First-principles data

| Compound | Symmetry | Functional | Formation energy per atom [eV per atom] | observed |
|---|---|---|---|---|
| Sb4TeS2 | R-3m, rhombohedral | r²SCAN+rVV10 | -0.10 | - |
| Y2Ge | Cmcm, orthorhombic | r²SCAN+rVV10 | -0.76 | - |
| K2MoF6 | P-3m1, trigonal | r²SCAN+U | -2.99 | - |
| AgMg3Se4 | Pm-3m, cubic | r²SCAN+rVV10 | -1.12 | - |
| Ca3CdO4 | Imm2 | r²SCAN | -2.65 | - |
| VBO4 | I-4, tetragonal | r²SCAN | -2.49 | - |
| CaZnSi2As4 | I-4, tetragonal | HSE06 | -0.34 | - |
| Y6CN2 | C2/m, monoclinic | r²SCAN | -0.96 | - |
| Al2WO6 | P42/mnm, tetragonal | HSE06 | -2.66 | - |
| La4ZrN5 | C2/m, monoclinic | r²SCAN | -1.60 | - |
| Mg3ZnTe4 | P-43m | r²SCAN | -0.92 | - |
| PtZnGe | Pnma, orthorhombic | r²SCAN | -0.34 | - |
| CaAl2O4 | P21, monoclinic | r²SCAN+rVV10 | -3.35 | CaAl2O4 (P21/c): formation enthalpy = -2327 kJ/mol (298 K) |
| Sc8C2N3 | C2/m, monoclinic | r²SCAN | -1.26 | - |
| CoP2O7 | P21/c, monoclinic | r²SCAN+U | -1.88 | - |
| Mo2GaC MAX phase | P63/mmc | r²SCAN | -0.13 | - |
| NaNbO(P2O7) | P21/c | r²SCAN | -2.55 | - |
| BeZnSi2As4 | I-4, tetragonal | r²SCANh | -0.30 | - |
| Hf6NiSb2 | P-62m, hexagonal | r²SCAN | -0.55 | - |
| ScNi2Si3 | I4/mmm | r²SCAN | -0.68 | - |
| ZrAl2 | Cmmm, orthorhombic | r²SCAN | -0.55 | ZrAl2 (P63/mmc): formation enthalpy = -40.8 kcal/mol (298 K) |
| Er2CuAl | P4/mmm, tetragonal | r²SCAN | -0.36 | - |
| Cd3Hf2O7 | Cmc21, orthorhombic | r²SCAN | -2.50 | - |
| double perovskite Ba2MgWO6 | Fm-3m, cubic | HSE06 | -2.79 | - |
| GaZr4Se8 | R-3m, rhombohedral | r²SCAN+rVV10 | -1.41 | - |
| V3MoO6 | R32 | r²SCAN+rVV10 | -2.48 | - |
| Zr5Te4 | I4/m, tetragonal | r²SCAN | -0.96 | - |
| Lu2Ge2O7 | C2/m, monoclinic | r²SCAN | -2.81 | - |
| Fe3Si2O8 | P21/c | r²SCAN | -2.19 | - |
| Fe2Co4GaSi | P4/mmm | r²SCAN | -0.35 | - |
| VNiGe | Pnma, orthorhombic | r²SCAN | -0.40 | - |
| Bi2S3 | R-3m | HSE06+D3 | -0.39 | Bi2S3 (Pnma): formation enthalpy = -143 kJ/mol, or -0.297 eV per atom |